Calculated properties

[PBEsol] BaVS3 in Pm-3m: unit-cell edge length a = 4.671 angstrom, theoretical density = 4.633 g/cm³, average nearest-neighbor distance = 2.529 angstrom, min. V–1NN distance = 2.336 angstrom, maximum first-shell bond length around vanadium = 2.336 angstrom [experiment: BaVS3 (hexagonal, P63/mmc): density 4.28 g/cm³ (X-ray diffraction)]
[HSE06+D3] C6Cl4O2 in No. 14, biaxially strained by +3% in the (001) plane: unit-cell edge length a = 8.958 angstrom, lattice parameter b = 6.013 angstrom, c-axis length = 8.532 angstrom, theoretical density = 1.861 g/cm³, average nearest-neighbor distance = 1.413 angstrom, min. Cl–1NN distance = 1.684 angstrom [experiment: C6Cl4O2 (P21/c): a = 8.575, b = 5.69, c = 8.7 Å (single crystal, 100 K, single-crystal X-ray diffraction, on the paper's own axes)]
[PBEsol] PuZn2 in Fd-3m: unit-cell edge length a = 7.530 angstrom, theoretical density = 11.66 g/cm³, average nearest-neighbor distance = 2.816 angstrom [experiment: a = 7.76 Å (Cu2Mg type, Pu-rich limit), density 10.54 g/cm³ (Cu2Mg type, X-ray density)]
[r²SCAN] Co6TiGe6 in No. 191, -2.25% [0001] uniaxial strain: unit-cell edge length a = 5.024 angstrom, c-axis length = 7.431 angstrom, theoretical density = 8.559 g/cm³, average nearest-neighbor distance = 2.382 angstrom, min. Ti–1NN distance = 2.479 angstrom, maximum first-shell bond length around titanium = 3.121 angstrom
[r²SCAN] NiBa3 in No. 65: unit-cell edge length a = 6.407 angstrom, lattice parameter b = 13.87 angstrom, c-axis length = 4.441 angstrom, theoretical density = 3.961 g/cm³, average nearest-neighbor distance = 3.071 angstrom
[PBEsol] ordered Hg0.5Zn0.5Se in No. 1, Cm-ordered, unlike-pair fraction 58%: unit-cell edge length a = 4.137 angstrom, lattice parameter b = 7.195 angstrom, c-axis length = 7.245 angstrom, theoretical density = 6.911 g/cm³, average nearest-neighbor distance = 2.497 angstrom
[r²SCAN] SnCd4Te5 in No. 44: unit-cell edge length a = 4.638 angstrom, lattice parameter b = 24.29 angstrom, c-axis length = 6.611 angstrom, theoretical density = 5.380 g/cm³, average nearest-neighbor distance = 2.861 angstrom
[PBEsol] Lu2NbVO8 in C2, at 1.5 GPa: unit-cell edge length a = 7.001 angstrom, lattice parameter b = 10.80 angstrom, c-axis length = 4.976 angstrom, theoretical density = 7.539 g/cm³, average nearest-neighbor distance = 1.873 angstrom, min. Lu–1NN distance = 2.222 angstrom
[r²SCAN] Pt2Fe in No. 141, spin-polarized, FM: unit-cell edge length a = 3.859 angstrom, c-axis length = 23.27 angstrom, theoretical density = 17.09 g/cm³, average nearest-neighbor distance = 2.707 angstrom
[r²SCAN] ScNbCo4 in F-43m: unit-cell edge length a = 6.719 angstrom, theoretical density = 8.180 g/cm³, average nearest-neighbor distance = 2.504 angstrom
[r²SCAN] ZnAu3V2 in No. 123: unit-cell edge length a = 2.879 angstrom, c-axis length = 11.55 angstrom, theoretical density = 13.15 g/cm³, average nearest-neighbor distance = 2.786 angstrom
[r²SCAN] CuFeC5N6O in No. 107, biaxially strained by -0.8% in the (110) plane: unit-cell edge length a = 7.066 angstrom, c-axis length = 10.80 angstrom, theoretical density = 1.721 g/cm³, average nearest-neighbor distance = 1.247 angstrom, min. Fe–1NN distance = 1.648 angstrom, maximum first-shell bond length around iron = 1.648 angstrom